Simulation summary

formula	symmetry	system	experiment	functional	remark	result
Mg5CdO6	P2/m	-	-	DFT (r2SCAN)	-	density 4.581 g/cm³; mean distance to the nearest neighbour 2.109 Å; lattice constant a 5.276 Å; lattice constant b 3.032 Å; lattice constant c 7.477 Å; β of the conventional cell 90.08 °
PdSn$_2$	Fm$\bar{3}$m	-	-	DFT (r2SCAN)	-	density 8.390 g/cm³; mean distance to the nearest neighbour 2.806 Å; lattice constant a 6.481 Å; mean distance from the Sn site to its 4 nearest neighbours 2.806 Å
HfZrWC$_2$	R3m	-	-	DFT (r2SCAN)	-	density 11.57 g/cm³; mean distance to the nearest neighbour 2.220 Å; lattice constant a 3.213 Å; lattice constant c 23.00 Å; mean distance from the Zr site to its 6 nearest neighbours 2.344 Å
MgBeGe2P4	I-4	-	-	DFT (r2SCAN)	-	density 3.183 g/cm³; mean distance to the nearest neighbour 2.282 Å; lattice constant a 5.427 Å; lattice constant c 10.71 Å; mean distance from the Ge site to its 4 nearest neighbours 2.340 Å
ordered Zn$_{0.75}$Cd$_{0.25}$Se	P$\bar{4}$3m	-	-	DFT (r2SCAN)	-	density 5.360 g/cm³; mean distance to the nearest neighbour 2.487 Å; lattice constant a 5.783 Å; mean distance from Zn to its 4 nearest neighbours 2.468 Å; mean distance from Cd to its 4 nearest neighbours 2.621 Å
Ta$_3$NbPt	Cm	-	-	DFT (r2SCAN)	-	density 15.88 g/cm³; mean distance to the nearest neighbour 2.812 Å; lattice constant a 10.10 Å; lattice constant b 3.406 Å; lattice constant c 7.111 Å; β of the conventional cell 134.7 °
LaZnAl	P$\bar{6}$m2	-	-	DFT (PBEsol)	-	density 5.578 g/cm³; mean distance to the nearest neighbour 2.844 Å; lattice constant a 4.571 Å; lattice constant c 3.804 Å; mean distance from the Zn site to its 3 nearest neighbours 2.639 Å
AuCu4Pd	F-43m	-	-	DFT (r2SCAN)	-	density 11.84 g/cm³; mean distance to the nearest neighbour 2.536 Å; lattice constant a 6.788 Å; mean distance from the Pd site to its 16 nearest neighbours 2.845 Å
CdHg$_2$Zn$_2$Te$_5$	R3m	-	-	DFT (r2SCAN)	-	density 6.527 g/cm³; mean distance to the nearest neighbour 2.739 Å; lattice constant a 4.504 Å; lattice constant c 55.72 Å; mean distance from the Te site to its 4 nearest neighbours 2.770 Å
NbMo$_5$	Cmmm	-	-	DFT (r2SCAN)	-	density 9.915 g/cm³; mean distance to the nearest neighbour 2.724 Å; lattice constant a 3.174 Å; lattice constant b 13.47 Å; lattice constant c 4.487 Å; mean distance from the Nb site to its 8 nearest neighbours 2.765 Å
ZrTi7N4	Imm2	-	-	DFT (r2SCAN)	-	density 5.226 g/cm³; mean distance to the nearest neighbour 2.070 Å; lattice constant a 6.121 Å; lattice constant b 6.990 Å; lattice constant c 7.163 Å; mean distance from Zr to its 3 nearest neighbours 2.204 Å
Cu2InGaTe2Se2	Fmm2	-	-	DFT (r2SCAN)	-	density 5.809 g/cm³; mean distance to the nearest neighbour 2.501 Å; lattice constant a 8.341 Å; lattice constant b 8.448 Å; lattice constant c 11.76 Å; mean distance from the Te site to its 4 nearest neighbours 2.632 Å
MgHfPtZn	F$\bar{4}$3m	under biaxial strain of -1.5% in the (001) plane	-	DFT (r2SCAN)	-	density 11.48 g/cm³; mean distance to the nearest neighbour 2.793 Å; shortest distance from Hf to its first shell of neighbours 2.793 Å; longest distance from Hf to its first shell of neighbours 2.793 Å; strain normal to the (001) plane 2.309 %
SrZnHgAl2	Cmcm	-	-	DFT (r2SCAN)	-	density 6.204 g/cm³; mean distance to the nearest neighbour 2.759 Å; lattice constant a 6.176 Å; lattice constant b 11.57 Å; lattice constant c 6.107 Å; mean distance from Zn to its 5 nearest neighbours 2.615 Å
AgAlSiS$_4$	I$\bar{4}$	-	-	DFT (r2SCAN)	-	density 3.232 g/cm³; mean distance to the nearest neighbour 2.214 Å; lattice constant a 5.575 Å; lattice constant c 9.625 Å; mean distance from the S site to its 3 nearest neighbours 2.318 Å
Nb$_4$Mo$_3$Ir	Pmmm	-	-	DFT (r2SCAN)	-	density 10.69 g/cm³; mean distance to the nearest neighbour 2.758 Å; lattice constant a 3.225 Å; lattice constant b 4.540 Å; lattice constant c 9.039 Å; mean distance from the Ir site to its 8 nearest neighbours 2.787 Å
LuTiNO$_2$	I2$_1$2$_1$2$_1$	-	-	DFT (r2SCAN)	-	density 7.944 g/cm³; mean distance to the nearest neighbour 2.020 Å; lattice constant a 5.380 Å; lattice constant b 5.464 Å; lattice constant c 7.646 Å; mean distance from the Lu site to its 5 nearest neighbours 2.268 Å
LuAgO2	P63/mmc	-	-	DFT (r2SCAN)	-	density 8.379 g/cm³; mean distance to the nearest neighbour 2.107 Å; lattice constant a 3.400 Å; lattice constant c 12.46 Å; mean distance from the Ag site to its 2 nearest neighbours 2.068 Å
ZrSn$_2$Se$_6$	P$\bar{3}$m1	-	-	r²SCAN+D3(BJ)	-	density 5.688 g/cm³; mean distance to the nearest neighbour 2.703 Å; lattice constant a 3.811 Å; lattice constant c 18.62 Å; mean distance from the Sn site to its 6 nearest neighbours 2.708 Å
HfZr$_2$Se$_3$Te$_3$	P31m	-	-	r²SCAN+D3(BJ)	-	density 6.420 g/cm³; mean distance to the nearest neighbour 2.742 Å; lattice constant a 6.717 Å; lattice constant c 6.491 Å; mean distance from Zr to its 6 nearest neighbours 2.797 Å; mean distance from Hf to its 6 nearest neighbours 2.774 Å
CuInAg	P2$_1$/m	-	-	DFT (PBEsol)	-	density 9.623 g/cm³; mean distance to the nearest neighbour 2.695 Å; lattice constant a 4.154 Å; lattice constant b 4.184 Å; lattice constant c 6.044 Å; β of the conventional cell 109.9 °
body-centered cubic tellurium(VI) fluoride	-	-	density 3.16 g/cm³ (cubic, 233 K, X-ray lattice constant), a = 6.33 Å (cubic)	HSE06+D3	doubtful: two programs disagree under rev-vdW-DF2	density 3.137 g/cm³; mean distance to the nearest neighbour 1.827 Å; lattice constant a 6.347 Å; mean distance from the Te site to its 6 nearest neighbours 1.827 Å
Pt2Cu2AsPS4	Cm	-	-	DFT (r2SCAN)	-	density 7.321 g/cm³; mean distance to the nearest neighbour 2.251 Å; lattice constant a 15.76 Å; lattice constant b 3.726 Å; lattice constant c 5.805 Å; β of the conventional cell 90.39 °
MgWSe$_4$	C2/c	-	-	r²SCAN+rVV10	-	density 5.835 g/cm³; mean distance to the nearest neighbour 2.445 Å; lattice constant a 7.422 Å; lattice constant b 15.72 Å; lattice constant c 6.227 Å; β of the conventional cell 124.8 °
BaSrMg	F-43m	-	-	DFT (r2SCAN)	-	density 2.602 g/cm³; mean distance to the nearest neighbour 3.725 Å; lattice constant a 8.601 Å; mean distance from the Mg site to its 8 nearest neighbours 3.725 Å
cubic Laves phase YbCo$_2$	-	under biaxial strain of +3% in the (001) plane	-	DFT (PBEsol)	-	density 10.99 g/cm³; strain normal to the (001) plane -3.566 %
RbFeIrAs$_2$	I$\bar{4}$m2	-	-	DFT (r2SCAN)	-	density 7.307 g/cm³; mean distance to the nearest neighbour 2.639 Å; mean distance from Ir to its 4 nearest neighbours 2.419 Å; mean distance from Fe to its 4 nearest neighbours 2.419 Å
VMo$_3$	Fm$\bar{3}$m	-	-	DFT (r2SCAN)	-	density 9.383 g/cm³; mean distance to the nearest neighbour 2.690 Å; lattice constant a 6.213 Å; mean distance from the V site to its 8 nearest neighbours 2.690 Å
Hf$_2$GaC	R3m	-	-	DFT (r2SCAN)	-	density 11.20 g/cm³; mean distance to the nearest neighbour 2.428 Å; lattice constant a 3.265 Å; lattice constant c 21.13 Å; shortest distance from Ga to another atom 2.949 Å
HgY	Pm$\bar{3}$m	-	a = 3.682 Å (diffraction)	DFT (PBEsol)	-	density 9.750 g/cm³; mean distance to the nearest neighbour 3.176 Å; lattice constant a 3.667 Å; mean distance from the Hg site to its 8 nearest neighbours 3.176 Å
La2Zn2GeSn	P-6m2	-	-	DFT (PBEsol)	-	density 6.949 g/cm³; mean distance to the nearest neighbour 2.775 Å; lattice constant a 4.364 Å; lattice constant c 8.691 Å; mean distance from the La site to its 12 nearest neighbours 3.327 Å
V$_3$S$_2$	I4/mmm	-	-	r²SCAN+rVV10	-	density 4.932 g/cm³; mean distance to the nearest neighbour 2.402 Å; lattice constant a 3.082 Å; lattice constant c 15.38 Å; mean distance from the V site to its first shell of neighbours 2.539 Å